rock-salt strontium monoselenide in No. 225 by r2SCAN => volume 31.0 Å³ per atom [experiment: volume = 30.23 Å³/atom (diffraction)]
2H-zinc(II) sulfide, +1.5% biaxial strain in the (0001) plane by PBEsol => lowest optical phonon at the zone centre (negative if imaginary) 69.41 cm⁻¹, mean lattice thermal conductivity at 300 K 36.86 W/(m K), lattice thermal conductivity across the c axis at 300 K 37.15 W/(m K), lattice thermal conductivity along the c axis at 300 K 36.28 W/(m K), mean lattice thermal conductivity at 300 K with a single isotope of each element 41.06 W/(m K) [experiment: unstrained ZnS (cubic, F-43m): thermal conductivity = 0.27 W/(cm K) (300 K); unstrained ZnS (wurtzite, P63mc): thermal conductivity = 27 W/(m K) (in the basal plane); unstrained ZnS (zincblende, F-43m): thermal conductivity = 26.4 W/(m K) (273 K, natural mineral)]
Sc2AlC2 in I4/mmm by r2SCAN+rVV10 => volume 13.7 Å³ per atom
rock-salt InP in Fm-3m by PBEsol => volume 20.3 Å³ per atom [experiment: InP (F-43m): volume = 25.27 Å³/atom (diffraction)]
GaAl2P2Sb in I-4m2 by HSE06@PBE => theoretical smallest direct gap 1.736 eV
2H-copper scandium oxide in No. 194 by PBEsol => volume 12.6 Å³ per atom [experiment: volume = 12.79 Å³/atom (300 K, diffraction)]
NbTa₂CN₂ in No. 187 by PBEsol => resistivity at 300 K 19.9 μΩ cm
zinc-blende ZnO, at 3 GPa by r2SCAN => volume 11.6 Å³ per atom [experiment: ZnO (P63mc) at ambient pressure: volume = 11.90 Å³/atom (293 K, diffraction)]